DFT results

According to r2SCAN, Na$_2$HgSiS$_2$Se$_2$ (space group Fmm2, #42) has a computed VBM–CBM gap of 1.1 eV. At the r2SCAN level, ordered SrGa$_{1.5}$Al$_{0.5}$ (space group P-6m2, #187) shows a computed VBM–CBM gap of 0.0 eV. At the N12 level, Co$_2$Fe$_3$ (space group C2/m, #12) ((001)-plane biaxial strain: -2.4%) shows a net spin moment of 2.1 μB/atom. At the PBEsol level, VNb (space group Fd-3m, #227) shows a volume per atom of 15 A^3/atom. According to r2SCAN, tetragonal barium peroxide (+2.4% shear, axes [001] and [110]) (remark: without LO-TO splitting) has a highest-frequency Γ mode without LO–TO splitting of 909 cm-1. Experimentally, unstrained BaO2 (I4/mmm) has a highest zone-centre phonon of 843 cm⁻¹ (powder, Raman). According to r2SCAN, ordered Ga$_{0.2}$In$_{0.8}$N (space group Imm2, #44) has an enthalpy of formation of -0.2 eV atom⁻¹. According to HSE06, SnSi$_7$C$_2$Ge$_6$ (space group Imm2, #44) has an enthalpy of formation of 0.4 eV atom⁻¹. At the HSE06 level, SiGeN$_2$O (space group P1, #1) shows a volume per atom of 12 A^3/atom. At the r2SCAN level, chromium(III) oxide (space group R-3c, #167) (remark: not the ground state) shows a lowest q = 0 optical phonon frequency ν$_{opt}$ (minus sign if imaginary) of 247.6 cm-1. According to vdW-DF3-opt2, PdAg3 (space group P63/mmc) has an enthalpy of formation of -0.1 eV atom⁻¹. According to SevenNet-0 (machine-learned potential), Zr4RuRh (space group P4/mmm) has an incompressibility of 117 GPa. According to r2SCAN+rVV10, Mg$_3$Cd$_2$HgS$_6$ (space group P3m1, #156) has an enthalpy of formation of -1.2 eV atom⁻¹. According to HSE06, MnIrCoGe (space group F-43m) (at 6 GPa) has a volume per atom of 13 A^3/atom. At the HSE06 level, YZr2N3 (space group I4/mmm) shows a volume per atom of 13 A^3/atom. At the r2SCAN level, A15 Ta$_3$Au shows a lowest q = 0 optical phonon frequency ν$_{opt}$ (minus sign if imaginary) of 76.43 cm-1. According to PBEsol, barium indate (space group P2$_1$/c, #14) has a volume per atom of 23 A^3/atom. Experiment gives Ba2In2O5 (Ima2) a volume of 16.97 Å³/atom (diffraction). At the r2SCAN+rVV10 level, ZrRuBr$_6$ (space group P31m, #157) shows a density of 4.858 g/cc, an avg. NN distance r$_{NN}$ of 2.553 angstrom, an a of 6.601 angstrom, a unit-cell edge length c of 6.084 angstrom and a mean Br-site bond distance (CN = 2) of 2.591 angstrom. At the PET-OMat-S (machine-learned potential) level, Hg3SSe2 (space group C2/c) (remark: without LO-TO splitting) shows a highest-frequency Γ mode without LO–TO splitting of 322 cm-1. At the GFN1-xTB (tight binding) level, Pd$_7$Al (space group Fm-3m, #225) shows a volume per atom of 15 A^3/atom. At the r2SCAN level, Sn2Ge2SSe3 (space group R3m) (+0.75% uniaxial strain along [11-20]) shows a volume per atom of 25 A^3/atom. According to vdW-DF-cx, Ta$_2$WTi (space group Fm-3m, #225) has a lowest q = 0 optical phonon frequency ν$_{opt}$ (minus sign if imaginary) of 125.3 cm-1. According to PBEsol, La$_4$Pt$_2$CuAg$_5$ (space group Fmm2, #42) has a volume per atom of 23 A^3/atom. At the HSE06 level, InAl$_4$AsSb$_4$ (space group R3m, #160) shows a m$_e$* of 0.10 m₀. At the r2SCAN level, MoCu$_2$ (space group R-3m, #166) shows an ab-plane ρ × λ of 6.083 10⁻¹⁶ Ω m² and an out-of-plane (c-axis) ρλ product of 7.904 10⁻¹⁶ Ω m².